LiSrC2N (Pm) was studied in PBEsol, where its computed band gap equals 1.06 eV.
Within r2SCAN, OsSiV (Pnma) (non-spin-polarized) is found to have a crystal density of 10.90 g/cm^3, an atomisation energy per atom of 6.23 eV atom⁻¹ and a density of states at the Fermi energy of 0.94 per eV per atom.
Within r2SCAN+rVV10, ordered K0.5Na0.5Cl (I41/amd) is found to have a magnetic moment of 0.00 μB/atom.
Within r2SCAN+rVV10, Be2CN3Rb (C2) (temperature: 300) is found to have a proportion of heat-carrying phonon scattering due to four-phonon interactions in an r2SCAN BTE calculation at 300 K of 13 % and a phonon MFP at 50% of cumulative κ_L at 300 K from the Boltzmann transport equation with r2SCAN of 22.5 nm.
Within r2SCAN, Na3O6OsTl2 (C2/m) is found to have a formation energy per atom of -1.30 eV atom⁻¹.
C6Ge2Li6Te5 (R-3m) was studied in r2SCAN+rVV10, where its formation energy per atom equals -0.49 eV atom⁻¹.
Within r2SCAN+D4, Cl2F2O2P2 (P21/m) is found to have a formation energy per atom of -1.86 eV atom⁻¹.
Within rev-vdW-DF2, tellurantimony (Sb2Te3) is found to have a volume of 32.7 Å3/atom. In experiments on Sb2Te3 (R-3m), the volume is 31.97 Å³/atom (302 K, diffraction).
Within r2SCAN, F2OTc (Cc) is found to have a computed band gap of 1.00 eV.
GeLaRu (P4/nmm) was studied in r2SCAN+rVV10, where its volume equals 21.8 Å3/atom.
Within r2SCAN, AgCo8S8 (Fm-3m) is found to have a crystal density of 5.27 g/cm^3, a decomposition energy (negative if stable) of 118 meV atom⁻¹, an atomisation energy per atom of 4.15 eV atom⁻¹ and a density of states at the Fermi energy of 0.57 per eV per atom.
Within r2SCAN+U, CaCoO2 (R-3m) is found to have a crystal density of 4.74 g/cm^3 and a decomposition energy (negative if stable) of 45 meV atom⁻¹.